First-principles data

[G0W0@r2SCAN (with r2SCAN's spin-orbit coupling added)] CaHg2Sb2 (I41/amd, #141): computed minimum direct band gap (G0W0+SOC) = 0.92 eV, computed energy difference between the lowest direct and fundamental quasiparticle gaps (G₀W₀ including spin–orbit coupling) = 0.04 eV
[Boltzmann equation in r2SCAN+rVV10] zinc-blende cadmium telluride (F-43m, #216), temperature: 300: direction-averaged lattice contribution to the thermal conductivity at 300 K from Boltzmann transport theory at the r2SCAN level = 5.58 W/(m K), smallest principal value of the lattice thermal conductivity tensor at 300 K from the Boltzmann transport equation with r²SCAN = 5.58 W/(m K), ratio of κ_L in the most conductive direction to that in the least conductive at 300 K (Boltzmann transport, r²SCAN) = 1.00, mean relative phonon linewidth at 300 K (dispersion-corrected r2SCAN) = 2.7 %, off-diagonal share of the lattice thermal conductivity at 300 K from r2SCAN Boltzmann transport = 1.59 %; vs measured: thermal conductivity = 7.5 W/(m K) (300 K)
[DFT-r2SCAN] Cs4Zn7Ga3Sb13 (R3c): cell volume per atom = 30.0 Å³ per atom
[DFT-r2SCAN] CoAl(BO3)2 (P2/c), (11-2) surface, no spin: ionization potential = 7.10 eV
[r2SCAN+rVV10] Sr5P3H (P63/mcm, #193): theoretical density = 3.83 g/cc, formation energy with respect to competing phases = -36 meV/atom, cohesive energy = 3.74 eV atom⁻¹
[DFT-PBEsol] LiTiZn2 (Fm-3m, #225): computed bandgap energy = 0.00 eV
[DFT-r2SCAN] NaBa4Y2B8O18IBr2 (P42nm, #102): modulus of rigidity (G) = 18 GPa, elastic modulus (E) = 49 GPa
[r2SCAN+rVV10] indium(I) iodide (InI) (Cmcm, #63): formation enthalpy = -0.52 eV atom⁻¹; vs measured: formation enthalpy = -116.3 kJ/mol (298 K)
[DFT-HSE06] Rb2ZnSiTe4 (I-42m, #121): computed bandgap energy = 1.95 eV
[DFT-r2SCAN] (001) Ba8MnGe surface (P4/nmm, #129): surface energy = 0.22 J/m²
[phonons alone in r2SCAN, at 300 K] Y3InN (Pm-3m): r2SCAN electron mean free path at 300 K, including any spin-orbit correction = 9.8 nm, r2SCAN electron-phonon resistivity at 300 K, SOC-corrected where applicable = 24.85 μΩ·cm
[Boltzmann equation in PET-MAD, on a structure that the potential relaxed and DFT didn't] KCuSc2O4 (P-3m1, #164), temperature: 300: average lattice thermal conductivity at 300 K from the Boltzmann transport equation with a machine-learned potential = 10.48 W/(m K), lattice thermal conductivity along the most conductive direction at 300 K from the Boltzmann transport equation with a machine-learned potential = 12.16 W/(m K), κ_L along the lowest-κ direction at 300 K (MLIP, BTE) = 7.11 W/(m K), ratio of maximum to minimum directional lattice thermal conductivity at 300 K from the Boltzmann transport equation with a machine learning interatomic potential = 1.71, average lattice thermal conductivity without isotope scattering at 300 K from the Boltzmann transport equation with a machine-learned interatomic potential = 10.61 W/(m K), average phonon linewidth-to-frequency ratio at 300 K from the Boltzmann transport equation with a machine-learned interatomic potential = 1.84 %
[derived from AMSET without the carriers' screening of phonons (r2SCAN's bands fitted to HSE06's, with spin-orbit coupling), and from the phonons' Boltzmann equation (r2SCAN+rVV10)] Bi2MgTe4 (R-3m, #166): p-type zT_max at 600 K with κ_lat extrapolated from 300 K = 0.4
[the Bethe-Salpeter equation (on r2SCAN's bands)] Sr5Ta4O15 (P-3m1, #164): BSE binding energy of the lowest singlet exciton = 0.494 eV, singlet–triplet exchange splitting of the lowest exciton = 135.6 meV, energy spacing from the lowest singlet exciton (S_1) to the first nondark one = 121 meV
[DFT-r2SCAN] Sc3HfTe4 (P-3m1, #164): magnetic moment per atom = 0.00 μ_B/atom
[DFT-r2SCAN] RbAgAu4 (Cmmm, #65): cell volume per atom = 22.1 Å³ per atom